Calculated properties

With revTPSS, we obtain for Ta3WCN2 (Imm2) a DOS within ~0.2 eV of EF of 0.312 states/eV per atom. With PBEsol, we obtain for Al2AgPd6 (Fmmm) (same cell size and shape as Pd6CuAl2) a DOS within ~0.2 eV of EF of 0.345 states/eV per atom, a Hill-averaged shear modulus GH of 62.61 GPa, a Hill Young's modulus EH of 171.7 GPa, a ν_VRH of 0.371, a polycrystalline longitudinal sound velocity of 5.362 km/s and a S-wave velocity of the polycrystalline material of 2.425 km/s. Calculations on La2CuIrAs2O2 (P-4m2) (-3% biaxial strain in the (001) plane) with TM yield a DOS within ~0.2 eV of EF of 0.463 states/eV per atom. Calculations on L12 Pd3Ti (under biaxial strain of +2.4% in the (111) plane) with HSE06 (remark: doubtful: the average over energy may be far from the value at the Fermi level itself, and can even change the other way) yield a DOS within ~0.2 eV of EF of 0.324 states/eV per atom and a Fermi-surface average of vF of 3.066 10⁵ m/s. Calculations on C15 Co2Nb (Fd-3m) (uniaxial strain ε = -2.4% along [111]) with r2SCAN yield a DOS within ~0.2 eV of EF of 1.450 states/eV per atom, a strain-induced change in total energy of 8.711 meV atom⁻¹ and a σ (uniaxial, tension positive) of -9.391 GPa. With TM, we obtain for PrAgAl3 (I4mm) (remark: doubtful: the cell isn't fully relaxed) a DOS within ~0.2 eV of EF of 1.532 states/eV per atom, a spin polarization near the Fermi level of 77.03 % and a max. atomic spin moment ms of 2.078 μ_B. Calculations on VFeSc2O6 (R3) (under biaxial strain of -2.4% in the (0001) plane) with optB86b-vdW yield a DOS within ~0.2 eV of EF of 0.953 states/eV per atom, a spin polarization near the Fermi level of -2.19 % and a max. atomic spin moment ms of 3.355 μ_B. With rVV10, we obtain for Nb2PdTe6 (C2/m) (uniaxial strain ε = -4.5% along [010]) a DOS within ~0.2 eV of EF of 0.258 states/eV per atom, a strain-induced change in total energy of 15.46 meV atom⁻¹ and a σ (uniaxial, tension positive) of -4.189 GPa. Calculations on hcp Ga (P63/mmc) with r2SCAN+D3(BJ) yield a DOS within ~0.2 eV of EF of 0.360 states/eV per atom, a Fermi-surface average of vF of 17.61 10⁵ m/s and an energy per atom referenced to the Pa-3 structure of -15.99 meV atom⁻¹. Calculations on Ir2PbS6 (P-31m) with HSE06 yield a DOS within ~0.2 eV of EF of 0.734 states/eV per atom. With PBEsol, we obtain for ScAu4Sn (F-43m) (on the lattice of ScCu4Sn) a DOS within ~0.2 eV of EF of 0.599 states/eV per atom. Calculations on Ga2AgSc2 (P4/mbm) with PBEsol yield a DOS within ~0.2 eV of EF of 0.632 states/eV per atom, a Hill-averaged shear modulus GH of 56.01 GPa, a Hill Young's modulus EH of 139.7 GPa, a second-order elastic constant C11 of 164.6 GPa, a second-order elastic constant C12 of 52.34 GPa and a second-order elastic constant C13 of 69.92 GPa. Calculations on Au5Mo (Cmmm) with PBEsol+SOC (remark: not the ground state) yield a DOS within ~0.2 eV of EF of 0.777 states/eV per atom, a max. atomic spin moment ms of 1.577 μ_B and a maximum absolute m_orb over all atomic sites of 0.032 μ_B. Calculations on TaSi3C2Ge2 (P-4m2) with r2SCAN yield a DOS within ~0.2 eV of EF of 0.319 states/eV per atom. With HSE06, we obtain for GeNi6Ga (P4/mmm) a DOS within ~0.2 eV of EF of 0.149 states/eV per atom, a spin polarization near the Fermi level of 90.80 % and a max. atomic spin moment ms of 0.641 μ_B. With r2SCAN, we obtain for VInO3 (P63/mmc) (on the lattice of VGaO3) a DOS within ~0.2 eV of EF of 0.746 states/eV per atom, a spin polarization near the Fermi level of 100 % and a max. atomic spin moment ms of 1.943 μ_B. With HSE06, we obtain for B2 AuTi (Pm-3m) a DOS within ~0.2 eV of EF of 0.454 states/eV per atom, a spin polarization near the Fermi level of 7.28 % and a max. atomic spin moment ms of 1.007 μ_B. In experiments on AuTi (Pmma), the ordered moment is 0.15 μB (for Ti, at 2 K, by neutron diffraction, on a polycrystal). With HSE06, we obtain for Ni6TiSi (P4/mmm) a DOS within ~0.2 eV of EF of 0.183 states/eV per atom, a Hill-averaged shear modulus GH of 107.7 GPa, a Hill Young's modulus EH of 278.2 GPa, a second-order elastic constant C11 of 325.8 GPa, a second-order elastic constant C12 of 163.3 GPa and a second-order elastic constant C13 of 177.7 GPa. With HSE06, we obtain for Sm4SbSe3 (I4/mmm) (-3% (001) biaxial strain, out-of-plane dimension fixed) (remark: doubtful: the cells may be in different spin or electronic states, so their differences needn't come from the stated change) a DOS within ~0.2 eV of EF of 0.645 states/eV per atom, a spin polarization near the Fermi level of 99.43 % and a max. atomic spin moment ms of 5.760 μ_B. With r2SCAN+rVV10, we obtain for NiIr2Se4 (C2/m) (-2.4% uniaxial strain along [001], other dimensions held) a DOS within ~0.2 eV of EF of 0.634 states/eV per atom. With PBEsol, we obtain for Ru7Ir3 (P-6m2) a DOS within ~0.2 eV of EF of 0.793 states/eV per atom. With LAK, we obtain for W2VSi6 (Immm) (at a pressure of 4 GPa) a DOS within ~0.2 eV of EF of 0.272 states/eV per atom. With LDA, we obtain for Hf2CSe MAX phase a DOS within ~0.2 eV of EF of 0.173 states/eV per atom. Calculations on PtPd2Se6 (C2/m) with r2SCAN-L yield a DOS within ~0.2 eV of EF of 0.332 states/eV per atom. Calculations on IrFe3Sc2 (R-3m) (parallel spins) with LDA+SOC yield a DOS within ~0.2 eV of EF of 0.985 states/eV per atom, a max. atomic spin moment ms of 1.448 μ_B and a maximum absolute m_orb over all atomic sites of 0.080 μ_B. With PBEsol, we obtain for YAgSn (P63mc) (+3.6% biaxial strain in the (0001) plane) a DOS within ~0.2 eV of EF of 0.209 states/eV per atom, a strain-induced change in total energy of 33.25 meV atom⁻¹ and a ⟨σ∥⟩ (tension positive) of 6.064 GPa. With r2SCAN, we obtain for In2AgMnTe4 (I-42m) (under biaxial strain of +3% in the (001) plane) a DOS within ~0.2 eV of EF of 0.335 states/eV per atom, a spin polarization near the Fermi level of -60.58 % and a max. atomic spin moment ms of 4.162 μ_B. Calculations on CdPbTeO6 (P312) with r2SCAN yield a DOS within ~0.2 eV of EF of 0.297 states/eV per atom. Calculations on Ti4HfC5 (R-3m) (uniaxial strain ε = -1.5% along [11-20]) with r2SCAN yield a DOS within ~0.2 eV of EF of 0.129 states/eV per atom, a strain-induced change in total energy of 3.698 meV atom⁻¹ and a σ (uniaxial, tension positive) of -7.291 GPa. Calculations on BiS (C2/m) with rev-vdW-DF2 yield a DOS within ~0.2 eV of EF of 0.199 states/eV per atom and a Fermi-surface average of vF of 4.566 10⁵ m/s. Calculations on Mn5Pt4 (I4/mmm) (same cell size and shape as Pt4Ni5) with PBEsol (remark: doubtful) yield a DOS within ~0.2 eV of EF of 0.995 states/eV per atom, a spin polarization near the Fermi level of -9.41 % and a max. atomic spin moment ms of 2.191 μ_B. Calculations on YGe2 (I41/amd) with r2SCAN yield a DOS within ~0.2 eV of EF of 0.323 states/eV per atom.